Calculated properties

With MS-B86bl, we obtain for Ni3FeAl4 in P4/mmm a calculated band gap Eg of 0.00 eV. With HSE, we obtain for AgRhRuZr in #216 (at the lattice parameters of MgZrRuRh) a calculated band gap Eg of 0.00 eV. Calculations on Hf2N6Ti3Zr in #12 (under uniaxial strain of +1.6% in the [100] direction, other dimensions fixed) with HSE03+SOC yield a calculated band gap Eg of 0.00 eV. Calculations on ordered In0.4Al0.6As in #119 (at a pressure of 3 GPa) with GGA-PBEsol yield a calculated band gap Eg of 1.09 eV. Calculations on Cu5Mg in R32 with HSE yield a calculated band gap Eg of 0.00 eV. With optPBE-vdW, we obtain for AsReV in #129 a calculated band gap Eg of 0.00 eV. With HSE, we obtain for InNZr2 MAX phase (+0.75% (0001) biaxial strain) a calculated band gap Eg of 0.00 eV. With HSE06+D3(BJ), we obtain for Zr2SSe2Te in Cm a calculated band gap Eg of 0.00 eV. With mBEEF, we obtain for beta-InSe (+2% uniaxial strain parallel to [1-100]) a calculated band gap Eg of 0.86 eV. As measured, InSe (P63/mmc) has a band gap of 1.34 eV (as the energy of the lowest free exciton, at 17 K, by optical absorption, on a single crystal). Calculations on ordered Cd0.75Hg0.25Se0.75Te0.25 in #8 with HSE03 yield a calculated band gap Eg of 0.69 eV. Calculations on Cd2La in #191 with LDA yield a calculated band gap Eg of 0.00 eV. Calculations on F6PbRu in #148 with GGA-PBEsol yield a calculated band gap Eg of 0.00 eV.